Calculated properties

Formula	Symmetry	System	Theory	Calculated smallest direct gap [eV]	experiment
olivine dimagnesium silicate	-	at p = 7.5 GPa	DFT-PBE	5.020	Mg2SiO4 (forsterite, Pnma) at ambient pressure: band gap 8.7 eV (300 K, normal-incidence specular reflectance)
stannous oxide	Pmn2₁	-	DFT (LDA)	1.890	SnO (P4/nmm): smallest direct gap 2.5 eV
LaAlO3	Imma	-	HSE06@PBE	5.656	LaAlO3 (perovskite, R-3c): band gap 5.6 eV
Zn4Te3O	Cm	-	HSE06@PBE	1.804	-
hafnium titanate	P2₁/m	+2.4% strain applied along the [010] axis	DFT-PBEsol	2.842	-
titanium orthosilicate	Cmmm	+1.5% (010) biaxial strain, out-of-plane dimension fixed	DFT (LDA)	0.911	-
alpha-cristobalite silicon dioxide	P4₁2₁2	sheared by +2.25% between the [110] and [001] axes	GW (G0W0@PBE)	8.713	unstrained SiO2 (P42/mnm): optical gap 8.75 eV (single crystal, 290 K, optical absorption threshold)
Cd3ZnSe4	P3m1	-	DFT-HSE06	1.711	-
AsBiSTe₂	-	2D form	GLLB-SC	1.777	-
PtS₄Ti	P2/m	at the lattice parameters of HfPtS₄	DFT-PBE	0.500	-
KSbSe₂	P2/c	+3% strain applied along the [001] axis	HSE06@PBE	1.896	-
BiO₆Pb₂Sc	Amm2	-	DFT-HSE06	0.618	-